Computed values

According to r2SCAN+rVV10, Y4IrTe3 (#65) has a density ρ of 6.84 g/cm³, a decomposition energy (negative if stable) of 56 meV per atom, an energy of cohesion of 5.46 eV/atom and an electronic density of states at the Fermi level N(EF) of 0.65 per eV per atom. At the r²SCAN level, Ho5GaS4 (#87) shows a rigidity modulus of 59 GPa and a Young's modulus (Y) of 145 GPa. At the r²SCAN level, DyPdTl (#189) shows a density ρ of 11.95 g/cm³, a decomposition energy (negative if stable) of -17 meV per atom and an electronic density of states at the Fermi level N(EF) of 0.76 per eV per atom. At the r2SCAN, against HSE06's band edges level, Bi_S in In4GeS4 (#205) shows a donor level below the CBM of 0.73 eV and a distance of the deepest charge transition level from the closer band edge of 0.73 eV. At the r²SCAN level, the (01-12) facet of Ti3MoIr2 (#164) shows a work function φ of 4.6 eV. According to HSE, BiO2 (C2/c) (no spin) has an average volume per atom of 15 A^3/atom. Measurements on BiO2 (C2/c) find a volume of 13.98 Å³/atom (diffraction). According to r²SCAN, magnesite (MgCO3) (R-3c) has an electronic dielectric permittivity εel (r2SCAN meta-GGA) of 2.67. At the HSE06+D3 level, As2S3 (#2) shows an average volume per atom of 23 A^3/atom. In experiments on it, the volume is 24.42 Å³/atom (diffraction). At the GGA-PBEsol level, Nb6PtCu (Pm-3) shows a rigidity modulus of 85 GPa and a Young's modulus (Y) of 225 GPa. At the r²SCAN level, the (001) surface of Ba8LaRh7F40 (P-1) (remark: perhaps lowered by a distortion) shows a surface formation energy of 0.6 J m⁻². At the r²SCAN level, Fe2Al5 (C2/m) shows a density ρ of 4.08 g/cm³, an energy of cohesion of 4.07 eV/atom and an electronic density of states at the Fermi level N(EF) of 0.375 per eV per atom. In the lab, Fe2Al5 (orthorhombic, Cmcm) shows a density of 4.11 g/cm³. According to r2SCAN+rVV10, the (111) facet of NaTl-type LiGa has a work function φ of 3.1 eV. At the r2SCAN+U level, the (100) surface of La2NiO4 (P42/ncm) shows an ionization energy of 5.2 eV. At the r2SCAN+rVV10 level, the (10-2) facet of Zn2TeI3 (#14) (against: TiO2) shows an ionisation potential from a semi-local functional of 6.51 eV and a semilocal EA of 4.30 eV. At the r²SCAN level, AcGaN (#166) shows a total magnetic moment per atom of 0.0 μ_B/atom. According to r²SCAN, the (100) facet of Nb6RuPd (#200) has a surface formation energy of 2.6 J m⁻². At the r2SCAN+rVV10 level, Bi3SbS6 (P-1) (no spin) shows a density ρ of 5.97 g/cm³ and an energy of cohesion of 3.28 eV/atom. According to the study of adsorption in HSE06+D4 (starting from r2SCAN's structures), the (110) facet of GeS2 (#122) has an E_ads of CO (HSE06+D4) of -0.26 eV. According to r²SCAN, the (130) surface of Ta3GaC (Cmcm) has an adsorption energy E_ads of H at the r2SCAN level of -1.28 eV, an OH adsorption energy (r2SCAN) of -1.846 eV and an E_ads(H) − E_ads(OH) (r²SCAN) of 0.56 eV. According to r²SCAN, TcIr (P-6m2) has an average volume per atom of 14 A^3/atom. According to r²SCAN, TlAl31N32 (P-43m) has a formation energy of -1.5 eV/atom. According to G0W0 from r2SCAN, Dy2TeS2 (#71) (start: r²SCAN, carriers: holes) (remark: without spin-orbit coupling) has a G0W0 hole effective mass along the lightest direction of 0.21 mₑ, a mh* (G0W0, heaviest direction) of 2.61 mₑ, an assured G0W0 hole DOS effective mass of 0.74 mₑ, a G₀W₀ valence-band complexity factor of 2.2 and an assured hole Fermi-surface complexity factor Nv*K* at the G₀W₀ level of 2.2. According to r²SCAN, Ca4MgO5 (#79) has a density ρ of 3.39 g/cm³, a decomposition energy (negative if stable) of 66 meV per atom and an energy of cohesion of 5.53 eV/atom. At the r²SCAN level, YIn2Sn (P4/mmm) shows an average volume per atom of 25 A^3/atom.